DFT results

PBE+D3(BJ) run on BiSb3SeTe5 (space group R3m), -1% biaxial strain in the (0001) plane finished: volume = 30.8 Å³/atom
GGA-PBEsol run on GeRu (space group F-43m) finished: volume = 19.9 Å³/atom
GGA-PBEsol run on La2MoN4V (space group P-6m2) finished: volume = 12.1 Å³/atom
EAM (force field) run on bcc Cu finished: volume = 11.8 Å³/atom [experiment: Cu (Fm-3m): volume 11.79 Å³/atom (293 K, diffraction)]
GGA-PBE run on AsCa4NbS8 (space group C2/m) finished: volume = 23.6 Å³/atom
GGA-PBE run on CeCsO2 (space group P4/mmm), -1% uniaxial strain along [001] finished: volume = 23.6 Å³/atom
GGA-PBE run on CaV2O6 (space group Fm-3m) finished: volume = 11.5 Å³/atom
MACE-MPA-0 (machine-learned potential) run on LaO4Ta (space group P-4m2) finished: volume = 12.6 Å³/atom [experiment: LaO4Ta (Cmc21): volume 13.70 Å³/atom (diffraction)]
GGA-PBEsol run on CrO12W3 (space group Pmm2) finished: volume = 13.5 Å³/atom
MACE-MPA-0 (machine-learned potential) run on Heusler Co2GaMn (space group Fm-3m), at 8 GPa finished: volume = 11.4 Å³/atom
GGA-PBE run on ISb2Se8 (space group I422) finished: volume = 30.3 Å³/atom
MS2 run on ordered InSb0.5As0.5 (space group Cm), R3m order finished: volume = 31.4 Å³/atom
PET-OMAD-S (machine-learned potential) run on BrHgN (space group P21/c), at 4 GPa finished: volume = 22.9 Å³/atom
GGA-PBEsol run on ordered WGe0.5Si1.5 (space group C2/m), +0.5% uniaxial strain along [100] finished: volume = 13.8 Å³/atom
MACE-MPA-0 (machine-learned potential) run on NiPt7 (space group P2/m), -2% biaxial strain in the (001) plane finished: volume = 14.9 Å³/atom
GGA-PBEsol run on ordered Ni3Ge0.5Si0.5 (space group P4/mmm) finished: volume = 10.7 Å³/atom